Calculated properties

cubic Na<sub>3</sub>Bi, point defect V<sub>Na</sub><sup>0</sup> (next to 4 Bi and 4 Na), 32-atom cell; PBE0 (remark: doubtful: the run may have ended in a false, metastable or unconverged electronic or spin state); calculated width of the largest electronic gap close to E<sub>F</sub> 0.770 eV; calculated highest occupied to lowest unoccupied eigenvalue gap 0.770 eV; net μ<sub>spin</sub> per cell 3 μB; largest single-site spin moment (m<sub>max</sub>) 0.222 μB; vs experiment: Na3Bi (P63/mmc): band gap 0.3 eV (film, 2 layers, 5 K, scanning tunnelling spectroscopy)
SrZrO3 (space group Imma); HSE06@PBE; calculated width of the largest electronic gap close to E<sub>F</sub> 5.439 eV; calculated highest occupied to lowest unoccupied eigenvalue gap 5.439 eV
Zn<sub>2</sub>SnSiO<sub>6</sub> (space group P2<sub>1</sub>/c, No. 14), point defect Ge<sub>Si</sub>, 1 in 4; revTPSS; calculated width of the largest electronic gap close to E<sub>F</sub> 2.067 eV; calculated highest occupied to lowest unoccupied eigenvalue gap 2.067 eV
ZrTiO4 (space group Pmc21); r²SCANh; calculated width of the largest electronic gap close to E<sub>F</sub> 4.098 eV; calculated highest occupied to lowest unoccupied eigenvalue gap 4.098 eV; vs experiment: ZrTiO4 (alloy, Pbcn): band gap 3.65 eV (diffuse reflectance at room temperature)
GeSi<sub>2</sub>O<sub>6</sub> (space group C2, No. 5), point defect N<sub>O</sub> (site 3 of 3), 16.7% N; HSE06@PBE (remark: doubtful); calculated width of the largest electronic gap close to E<sub>F</sub> 2.655 eV
MgAg2SiS4 (space group I-4); DFT (PBE); calculated width of the largest electronic gap close to E<sub>F</sub> 2.039 eV; calculated highest occupied to lowest unoccupied eigenvalue gap 2.039 eV
Ga2Al3Sb5 (space group Cm); revTPSS; calculated width of the largest electronic gap close to E<sub>F</sub> 0.664 eV; calculated highest occupied to lowest unoccupied eigenvalue gap 0.664 eV
Hf<sub>3</sub>ZrS<sub>4</sub>Se<sub>4</sub> (space group P3m1, No. 156), point defect Cl<sub>S</sub> (next to 3 Hf), 1 in 12; PBE+D3(BJ); calculated width of the largest electronic gap close to E<sub>F</sub> 0.556 eV; calculated highest occupied to lowest unoccupied eigenvalue gap 0.000 eV